Computed values

| formula | space group | case | theory | remark | result | measured |
|---|---|---|---|---|---|---|
| Sr-122 | I4/mmm | - | vdW-DF2 | - | formation energy -0.50 eV per atom | - |
| cubic spinel cadmium indate | - | - | r2SCANh | - | calculated least direct gap 2.46 eV | - |
| trigonal tellurium | - | structure relaxed with r2SCAN+rVV10 | r2SCAN0 | - | calculated band gap 1.28 eV | band gap = 0.33 eV (bulk) |
| rock-salt PbSe | Fm-3m | - | r2SCAN+rVV10 | - | TO phonon at Γ 44.1 cm⁻¹ | zone-centre TO phonon = 5.5 meV (rock-salt) |
| ruthenium sesquisilicide | Pbcn | - | vdW-DF3-opt2 | - | lattice constant a 11.099 Å; lattice constant b 8.980 Å; lattice constant c 5.554 Å | a = 10.991, b = 8.905, c = 5.495 Å (diffraction, on the paper's own axes) |
| CsCl-type RhHf | - | - | revPBE+D3 | - | formation energy -0.81 eV per atom | formation enthalpy = -192 kJ/mol (give or take 0.023) |
| europium phosphate | P21/c | - | r2SCAN0 | - | isotropic shear modulus 66.6 GPa; isotropic Young's modulus 171 GPa; isotropic Poisson's ratio 0.287; elastic constant C11 272 GPa; elastic constant C12 75.9 GPa; elastic constant C13 85.6 GPa | shear modulus = 62 GPa (polycrystal), Young's modulus = 162 GPa (monazite) |
| AlB2-type zirconium diboride | - | - | vdW-DF-cx | - | lattice constant a 3.165 Å; lattice constant c 3.524 Å | a = 3.165, c = 3.52 Å (diffraction) |
| palladium | Fm-3m | - | r2SCAN, Reuss's bound at 300 K | - | bulk modulus 171 GPa | bulk modulus = 195 GPa (corrected for zero-point effects) |
| monoclinic molybdenum dioxide | - | - | MS2 | - | lattice constant a 5.534 Å; lattice constant b 4.869 Å; lattice constant c 5.633 Å; cell angle β 120.23 degrees | a = 5.611, b = 4.856, c = 5.628 Å (monoclinic, on the paper's own axes) |
| chalcopyrite copper indium diselenide | I-42d | - | revTPSS | - | longitudinal speed of sound 3.88 km/s; transverse speed of sound 1.89 km/s; Debye temperature 215 K | longitudinal speed of sound = 3.77 km/s (diamond-like, literature experiment), transverse speed of sound = 1.982 km/s (polycrystal, 295 K, ultrasonic pulse-echo), Debye temperature = 243.7 K (polycrystal, from elastic constants, pulse-echo overlap sound velocities) |
| hydrogen trititanate | C2/m | - | LDA | - | calculated band gap 3.11 eV | Ti3O5(OH)2 (layered trititanate, C2/m): band gap = 3.65 eV (nanostructure, UV-vis diffuse reflectance) |
| Heusler SnMnNi2 | Fm-3m | - | PBE+D3 | - | spin moment of Ni 0.24 μB; spin moment of Mn 3.47 μB | - |
| antigorite (Mg48Si34O147H62) | - | - | r2SCAN0 | - | formation energy -2.51 eV per atom | formation enthalpy = -71364 kJ/mol (antigorite, 298.15 K) |
| TiBr4 | Pa-3 | - | HSE06 | - | lattice constant a 12.374 Å | a = 11.25 Å (cubic, SnI4 type) |
| Cs2W3O12Te | P63 | - | PBE | of the electrons alone, at long wavelengths | refractive index 2.07; birefringence 0.191 | - |